formula & space group & case & theory & remark & result & expt. \\
\hline
NbSi4C3Ge2 & P3m1 & - & DFT-PBE & - & electronic DOS in a window of about ±0.2 eV centered on the Fermi energy 0.381 states/eV per atom & - \\
C₂NbSi & P3m1 & - & DFT (LDA) & - & electronic DOS in a window of about ±0.2 eV centered on the Fermi energy 0.593 states/eV per atom; mean carrier speed at the Fermi energy 3.043 10⁵ m/s & - \\
CdS₅SeZn₅ & P3m1 & biaxial ε_∥ = +0.8%, (10-10) plane & DFT-PBE & - & c lattice constant 19.57 Å; theoretical density 4.291 g/cc; avg. NN distance r_NN 2.389 Å; shortest Se–neighbor distance in the first coordination shell 2.449 Å; maximum first-shell Se–neighbour separation r_max 2.490 Å; strain perpendicular to the (10-10) plane -0.652 % & - \\
Fe2Co4TlGa & R-3m & - & DFT-PBE & - & net spin moment 1.3 μ_B/atom & - \\
O₃W & Pm-3m & -4.5% uniaxial deformation along [001], cell otherwise fixed & DFT-PBEsol & doubtful & effective mass of electrons 0.23 m0 & unstrained O3W (P21/c): electron mass = 0.9 m_e (298 K, approximate value) \\
GeS & P63/mmc & - & PW91 & - & calculated band gap 0.0 eV & GeS (orthorhombic): band gap = 1.6 eV (indirect) \\
stishovite (O₂Si) & - & at 3 GPa & DFT-PBE & - & static relative permittivity 11 & O2Si (phase not stated) at ambient pressure: static permittivity = 3.9 \\
CdZnSe2 & Pmc21 & on the lattice of CdZnS2 & HSE06@PBE & - & calculated band gap 2.2 eV & unstrained CdZnSe2 (alloy, F-43m): band gap = 2.1 eV (experimental value quoted from Adachi's 2009 compilation) \\
AlAsGaN & Pmm2 & - & DFT-PBE & - & unit-cell parameter a 3.521 Å; b-axis lattice constant 3.678 Å; c lattice constant 5.122 Å; theoretical density 4.647 g/cc; avg. NN distance r_NN 2.115 Å; shortest As–neighbor distance in the first coordination shell 2.395 Å & - \\
Si₅Sn & I-4m2 & - & GFN1-xTB (tight binding) & - & bulk modulus B_0 81 GPa & - \\
Ge₅N₈Si & Pm & +0.75% [001] uniaxial strain & DFT-PBEsol & - & elastic strain energy 0.444 meV per atom; uniaxial tensile stress (negative in compression) 1.687 GPa & - \\
HgZnSTe & P3m1 & - & DFT-PBEsol & - & unit-cell parameter a 4.222 Å; c lattice constant 6.888 Å; theoretical density 6.647 g/cc; avg. NN distance r_NN 2.454 Å & - \\
MgO₆Sn₂Zn & R3 & biaxial ε_∥ = +1.5%, (0001) plane & rigid-ion Morse (force field) & - & cell volume per atom 12 Å^3/atom & - \\
HfCoSi & F-43m & - & WC & - & cell volume per atom 16 Å^3/atom & - \\
CuCo4InS8 & F-43m & at 4 GPa & PET-OMAD-S (machine-learned potential) & - & cell volume per atom 15 Å^3/atom & - \\
Co₂Fe₅Ni₃ & P4/mmm & +3.38% shear, axes [001] and [110] & DFT-PBEsol & - & net spin moment 1.7 μ_B/atom & - \\